Y2ZnO4 (R3m), -1.5% biaxial strain in the (11-20) plane by PET-OMat-S (machine-learned potential) => V/N 14.5 Å^3/atom
Hf2Zr2C3As (R-3m) by PBEsol => V/N 14.1 Å^3/atom
Sn2PbSeTe2 (P3m1) by PBEsol => V/N 30.2 Å^3/atom
NaLaPb2O6 (P4/mmm) by MACE-MPA-0 (machine-learned potential) => V/N 15.3 Å^3/atom
Ga4Al2P5As (Pmm2), [010] axis strained uniaxially by -1% by PET-OMAD-S (machine-learned potential) => V/N 20.5 Å^3/atom
Hf4CN3 (Cmmm), +1% biaxial strain in the (100) plane by r2SCAN => V/N 11.9 Å^3/atom
SrCaSn2O6 (P4/mmm) by PBE => V/N 13.7 Å^3/atom
RbYOTe (Pmm2) by MACE-MPA-0 (machine-learned potential) => V/N 34.2 Å^3/atom
MgFeO3 (R-3), under biaxial strain of +1% in the (0001) plane by PBE => V/N 9.9 Å^3/atom
SnGeSi4N8 (Pm) by GFN1-xTB (tight binding) => V/N 11.8 Å^3/atom
Mn2Co3Ni3 (Pmm2) by MEAM (force field) => V/N 11.2 Å^3/atom
MgNi2AgGe2 (Pmn21) by PET-OMAD-S (machine-learned potential) => V/N 14.6 Å^3/atom
Ti3V3Al2C4 (P3m1) by PET-OMAD-S (machine-learned potential) => V/N 11.5 Å^3/atom
TiNbN2 (P4/mmm) by PBE => V/N 10.3 Å^3/atom
SrPbTi2O6 (P4/mmm) by PBEsol => V/N 11.9 Å^3/atom
SrAuBi (P63/mmc), under biaxial strain of -0.5% in the (10-10) plane by PBE => V/N 30.6 Å^3/atom [experiment: unstrained SrAuBi (P63/mmc): volume = 28.80 Å³/atom (diffraction)]
Hf2TaNbC4 (Imma), ordered Imma structure with 62% unlike-atom pairs by PBEsol => V/N 11.5 Å^3/atom
FeNiS4 (P2/m), [100] axis strained uniaxially by -0.5% by MACE-MPA-0 (machine-learned potential) => V/N 14.0 Å^3/atom
CoNiGe2 (Pmn21) by PBEsol => V/N 12.9 Å^3/atom
MoPt2Si3 (Pmc21), under biaxial strain of +2% in the (001) plane by r2SCAN+rVV10 => V/N 15.0 Å^3/atom [experiment: unstrained MoPt2Si3 (Pmc21): volume = 14.57 Å³/atom (293 K, diffraction)]
tetragonal BaTiO3, under biaxial strain of +0.75% in the (100) plane by PBEsol => V/N 12.8 Å^3/atom [experiment: unstrained BaTiO3 (P4mm): volume = 12.81 Å³/atom (298 K, diffraction)]
HfCo2Si (P4/mmm), [110] axis strained uniaxially by -1% by PBEsol => V/N 12.4 Å^3/atom
spinel Sn3N4, 6 GPa by r2SCAN => V/N 12.8 Å^3/atom
GeGaSbTe4 (R3m) by rVV10 => V/N 30.1 Å^3/atom